DFT results

Formula & observed & Functional & Elastic constant C44 [GPa] & Poisson's ratio (Hill average) & Longitudinal speed of sound in a polycrystal [km/s] & Transverse speed of sound in a polycrystal [km/s] & Elastic Debye temperature [K] \\
\hline
face-centered cubic Ru & Ru (P63/mmc): transverse speed of sound 3.93 km/s (single crystal, 295 K); Ru (hcp, P63/mmc): Poisson's ratio 0.25, longitudinal speed of sound 6530 m/s (293 K); Ru (hexagonal, P63/mmc): Debye temperature 600 K & DFT (PBE) & 252.5 & 0.250 & 6.893 & 3.978 & 547.2 \\